First-principles data

At the DFT-r2SCAN level, alpha-NaHg shows a cell volume per atom of 25.1 Å3/atom. Experimentally, it has a volume of 25.26 Å³/atom (diffraction).

At the DFT-PBE level, Ac2 Se1 in P4/nmm shows a cell volume per atom of 38.1 Å3/atom.

At the r2SCAN+rVV10 level, Na3NbSe4 in Pmn21 shows a cell volume per atom of 29.4 Å3/atom.

At the r2SCAN+rVV10 level, Au1 P3 Si3 in R3m shows a cell volume per atom of 20.0 Å3/atom.

At the optB86b-vdW level, As1 Hf1 I2 Zr1 in P3m1 shows a cell volume per atom of 27.4 Å3/atom.

At the DFT-r2SCAN level, VMo7 in Im-3m shows a cell volume per atom of 15.4 Å3/atom.

According to DFT-r2SCAN, Fe1 Ir3 in Cmmm has a cell volume per atom of 13.8 Å3/atom.

At the r2SCANh level, RhAsS in P213 shows a cell volume per atom of 16.2 Å3/atom.

According to DFT-r2SCAN, MgPdP in F-43m has a cell volume per atom of 16.9 Å3/atom.

At the DFT-r2SCAN level, Lu2 O4 Pt1 in Cmce shows a cell volume per atom of 12.7 Å3/atom.

At the r2SCAN+rVV10 level, As1 Br1 Hg3 Se4 in P6₃mc shows a cell volume per atom of 27.4 Å3/atom.

At the r2SCAN+rVV10 level, Ra2 Se4 Zr1 in Pnma shows a cell volume per atom of 34.3 Å3/atom.